Q: What does r²SCAN+rVV10 give for NiZr2S4 (space group Cm, monoclinic)?
A: The V/N is 19.1 A^3/atom.

Task: estimate the DFT-r2SCAN result for Rb2Na3(N3)5 (space group P-1, triclinic).
Answer: V/N 16.9 A^3/atom

Task: estimate the DFT-r2SCAN result for ZrV2H6 (space group I4_1md, tetragonal).
Answer: V/N 6.9 A^3/atom

Experimentally, PbS (Fm-3m) has a volume of 25.86 Å³/atom (120 K, diffraction).
Q: What does DFT-PBE give for PbS (lead sulfide) (space group Ima2, orthorhombic)?
A: The V/N is 48.8 A^3/atom.

Task: estimate the DFT-HSE06 result for Lu11Ag9F42 (space group P-6, hexagonal).
Answer: V/N 12.8 A^3/atom

Q: What does DFT-r2SCAN give for ZrOsBe (space group P-62m, hexagonal)?
A: The V/N is 14.5 A^3/atom.

Q: What does vdW-DF-cx give for MgAl2H8 (magnesium alanate) (space group P2, monoclinic) (NSP calculation)?
A: The V/N is 9.2 A^3/atom.

Q: What does DFT-r2SCAN give for LiZr5Sn3 (space group P63/mcm)?
A: The V/N is 21.5 A^3/atom.

Task: estimate the DFT-r2SCAN result for Ta3WC4 (space group Pm-3m, cubic).
Answer: V/N 10.9 A^3/atom

Q: What does DFT-r2SCAN give for Ba2PuNbO6 (space group C2/m)?
A: The V/N is 15.7 A^3/atom.

Experimentally, NbAs (I41md) has a volume of 17.39 Å³/atom (diffraction).
Task: estimate the r²SCAN+rVV10 result for NbAs (niobium arsenide) (space group I4_1md, tetragonal).
Answer: V/N 17.4 A^3/atom

Q: What does DFT-PBE give for Cr2WTe6 (space group P2_1/m, monoclinic)?
A: The V/N is 29.2 A^3/atom.

Task: estimate the DFT-r2SCAN result for Gd3ScO6 (space group R-3, rhombohedral).
Answer: V/N 14.7 A^3/atom

Q: What does DFT-r2SCAN give for CsLiAs2O6 (space group P1, triclinic)?
A: The V/N is 17.6 A^3/atom.

Q: What does DFT-HSE06 give for LiLuO2 (space group R-3m, rhombohedral)?
A: The V/N is 11.6 A^3/atom.

Q: What does DFT-HSE06 give for Ba4Bi2O (space group I4/mmm)?
A: The V/N is 37.4 A^3/atom.

When Rb2WO4 (C2/m) is measured, the volume is 20.38 Å³/atom (diffraction).
Q: What does HSEsol give for Rb2WO4 (rubidium tungstate) (space group C2/m, monoclinic)?
A: The V/N is 20.0 A^3/atom.

Task: estimate the r²SCAN+rVV10 result for Cs2VTe3 (space group C2/m, monoclinic).
Answer: V/N 43.8 A^3/atom

Experiment gives La4Ni3O8 (I4/mmm) a volume of 13.72 Å³/atom (diffraction).
Task: estimate the r²SCAN+U result for T′-La438.
Answer: V/N 13.9 A^3/atom

Task: estimate the DFT-r2SCAN result for Na4NiO4 (space group P-42_1c, tetragonal).
Answer: V/N 12.7 A^3/atom

Q: What does r²SCAN+rVV10 give for La2IBr2 (space group C2/m, monoclinic)?
A: The V/N is 35.8 A^3/atom.

Task: estimate the r²SCAN+U result for Sr2PbFeO6 (space group I4/m, tetragonal).
Answer: V/N 13.1 A^3/atom

In the lab, Rb2O (Fm-3m) shows a volume of 25.52 Å³/atom (diffraction).
Q: What does DFT-r2SCAN give for Rb2O (rubidium oxide) (space group P-62m, hexagonal)?
A: The V/N is 23.5 A^3/atom.

Q: What does DFT-PBE give for Sc2TeO6 (space group P42/mnm)?
A: The V/N is 12.1 A^3/atom.

In experiments on CdF2 (Fm-3m), the volume is 13.03 Å³/atom (diffraction).
Q: What does r²SCAN+rVV10 give for CdF2 (cadmium fluoride) (space group P-3m1, trigonal)?
A: The V/N is 13.9 A^3/atom.

Q: What does DFT-r2SCAN give for RuAl2 (space group I4/mmm, tetragonal)?
A: The V/N is 13.7 A^3/atom.

Task: estimate the r²SCAN+U result for RbCo2F6 (space group P42/mmc).
Answer: V/N 14.1 A^3/atom

As measured, CaSiN2 (Pbca) has a volume of 12.11 Å³/atom (150 K, diffraction).
Task: estimate the r²SCANh result for CaSiN2 (space group P3121).
Answer: V/N 12.1 A^3/atom

In the lab, Sn3(PO4)F3 (R3) shows a volume of 17.34 Å³/atom (diffraction).
Task: estimate the DFT-PBE result for Sn3(PO4)F3 (space group R3, rhombohedral).
Answer: V/N 19.2 A^3/atom

Task: estimate the DFT-PBE result for W2BeB (space group Amm2).
Answer: V/N 10.9 A^3/atom

Task: estimate the DFT-r2SCAN result for Mg2NBr (space group R-3m, rhombohedral).
Answer: V/N 15.2 A^3/atom

Experiment gives CaZrO3 (Pm-3m) a volume of 12.99 Å³/atom (diffraction).
Task: estimate the DFT-HSE06 result for CaZrO3 (calcium zirconate) (space group R-3c, rhombohedral).
Answer: V/N 13.1 A^3/atom